Simulation summary

## In₄Te₃ in Pnnm
BLYP results
remark: it relaxed far from the starting structure
heat of formation: -0.37 eV atom⁻¹
experimental value: formation enthalpy -235.5 kJ/mol, or -0.3487 eV/atom (powder, 298.15 K, bomb calorimetry of the reaction with Te to InTe)

## TeCl₄ in C2/c
revTPSS results
remark: it relaxed far from the starting structure
heat of formation: -0.64 eV atom⁻¹
experimental value: formation enthalpy -326.4 kJ/mol (298 K)

## CsSbS₂ in P2₁/c
SCAN results
heat of formation: -0.84 eV atom⁻¹

## ErCl3 in C2/m
DFT-PBE results
heat of formation: -2.35 eV atom⁻¹
experimental value: formation enthalpy -959.2 kJ/mol (298 K)

## Bi₂MnTe₄ in R-3m
DFT (r2SCAN) results
heat of formation: -0.34 eV atom⁻¹

## GdPd₃ in Pm-3m
MACE-MPA-0 (a learned potential that was trained on PBE), at its own relaxed structure and not DFT's results
heat of formation: -0.85 eV atom⁻¹
experimental value: formation enthalpy -319 kJ/mol (powder, direct synthesis calorimetry)

## AuSe in C2/m
r²SCAN+D3 results
heat of formation: -0.10 eV atom⁻¹
experimental value: formation enthalpy -7.9 kJ/mol (monoclinic, 298 K)

## Ti2AlN in P63/mmc
revPBE results
heat of formation: -1.09 eV atom⁻¹

## CuMnO₂ in C2/m
DFT-PBEsol results
heat of formation: -1.20 eV atom⁻¹

## Mo2C in Pbcn
vdW-DF-cx results
heat of formation: -0.20 eV atom⁻¹
experimental value: formation enthalpy -52.3 kJ/mol (orthorhombic, 298 K)

## Ni₂TaAl in Fm-3m
optB88-vdW results
heat of formation: -0.47 eV atom⁻¹

## K2NiF4-type Sr₂RuO₄
revPBE results
heat of formation: -1.93 eV atom⁻¹